Computed values

compound, symmetry, system, theory, remark, result, experiment
titanium, -, "(0001) surface slab, about 12 Å thick", r2SCAN, -, N(E) within ~0.2 eV of EF 1.390 states/eV per atom, -
Mo3WS4Se4, R3m, "sheet, 2 layers", r2SCAN+D3(BJ), -, energy of cleavage 0.50 J m-2, -
boron nitride, "P-6m2, #187", -, LDA, -, computed max. energy gap near EF 4.178 eV; computed energy gap between occupied and unoccupied states 4.178 eV, optical gap = 6.04 eV (deep-UV cryogenic micro-photoluminescence of the exciton)
IrCuAl4, I422, -, PBEsol, -, lattice constant a 6.030 Å; lattice constant c 4.948 Å; density 6.713 g/cm^3; avg. NN distance rNN 2.544 Å; Ir–neighbour distance averaged over the 10 closest atoms 2.558 Å, -
δ-gallium monoselenide, -, "neutral Ga-site vacancy (site 3 of 4), 48-atom cell, Ga-rich", PET-OMat-S+D3(BJ) (machine-learned potential), -, ΔEf 2.54 eV, -
BaCa2F6, P-3m1, "(10-10) surface, 10.5 Å film", PBEsol, -, avg. NN distance rNN 2.289 Å; film thickness (nucleus to nucleus) 9.773 Å; minimum interatomic distance 2.087 Å, -
hcp germanium(0001) surface, -, 10.0 Å film, LDA, -, surface energy σ 0.55 J m-2, Ge (Fd-3m): surface energy = 1.06 J/m² ({111} implied)
TiZr, Pmmn, "(100) surface, 6.1 Å film", PBEsol, -, N(E) within ~0.2 eV of EF 1.512 states/eV per atom, -
Sb1 Se4 V1, "P2/m, #10", "nanosheet, 1 layer", PBE, -, computed E_gap 0.00 eV, -
beta-mercury(II) sulfide(110) surface, "F-43m, #216", 16.6 Å film, PBE, -, E_vac − E_CBM 5.19 eV, -
O6 Sn5 Zn1, "Pm, #6", "nanosheet, 2 layers", r2SCAN, doubtful, E_vac − E_CBM 3.04 eV, -
Sc4InN5, C2/m, "C substituting for N (next to 2 In and 4 Sc), 1 in 15", PBEsol, doubtful: it includes the strain energy of another functional's geometry, substitution energy E_sub 3.88 eV, -
In1 Se4 V1, "P2/m, #10", "nanosheet, 1 layer", PBE+D3(BJ), -, energy of cleavage 0.55 J m-2, -
Os3Sn15O14, Cm, "neutral O vacancy (site 6 of 10), 32-atom cell, from the pure elements", r2SCAN+D3(BJ)-ATM, doubtful: it includes the strain energy of another functional's geometry, ΔEf 3.89 eV, -
Hf3SSe5, P3m1, "neutral Se vacancy (site 4 of 5), 36-atom cell, from the pure elements", PBE, doubtful: it includes the strain energy of another functional's geometry, ΔEf 3.63 eV, -
monteponite (cadmium monoxide), -, "(110) surface, 6.7 Å film", HSE06, -, computed minimum vertical band gap 0.649 eV, "bulk CdO (rock salt, Fm-3m): smallest direct gap = 2.3 eV"